Compound, Space group, System, Method, Remark, Result, expt.
orthorhombic NiGe, #62, "ε_[001] = +1%, uniaxial", LDA, -, density of states N(E) averaged over approximately E_F ± 0.2 eV 0.305 states/eV per atom; elastic strain energy 0.571 meV per atom; uniaxial tensile stress (negative in compression) 1.306 GPa, -
MgSnPAs, I212121, -, OFR2, -, calculated smallest valence-to-conduction band gap at the same k-point 1.071 eV, -
Zn4SSeTe2, #8, -, r²SCAN, -, minimum optical phonon frequency ω_min at the Γ point (imaginary modes negative) 50.62 1/cm, -
Cu3In2Ge, #191, with the lattice vectors of Ni3In2Ge, OFR2, -, density of states N(E) averaged over approximately E_F ± 0.2 eV 0.368 states/eV per atom, -
TiPt4Al3, #139, -, r²SCAN, without LO-TO splitting, maximum zone-center phonon frequency (no LO-TO splitting) 384 1/cm, -
Mg5ZnO6, #115, -, PBEsol+D3(BJ), -, calculated electronic band gap 2.45 eV, -
Hf6NbCr2In3, #65, -, HSE06, -, density of states N(E) averaged over approximately E_F ± 0.4 eV 0.460 states/eV per atom; highest zone-center phonon frequency of the computed cell 247.7 1/cm, -
wurtzite MgTe, -, "biaxially strained by +1.5% in the (0001) plane, cell otherwise fixed", HSE12s, -, calculated smallest valence-to-conduction band gap at the same k-point 3.143 eV; elastic strain energy 3.965 meV per atom; mean in-plane stress σ_∥ (positive = tensile) 1.248 GPa, "unstrained MgTe (β, wurtzite, P63mc): band gap = 3.49 eV (direct)"
TaSi2, #63, -, OFR2, -, V/N 14.9 Å³ per atom, TaSi2 (P6422): volume = 14.47 Å³/atom (diffraction)
TiMnRhSn, #216, -, PET-OMat-S (machine-learned potential), without LO-TO splitting, maximum zone-center phonon frequency (no LO-TO splitting) 231 1/cm, -
SrCdAgSn2, #119, -, HSE06, -, calculated electronic band gap 0.00 eV, -
Zn2Cd4Te5Se, #8, -, PET-MAD-S 1.6 (machine-learned potential), -, E_form -0.60 eV/atom, -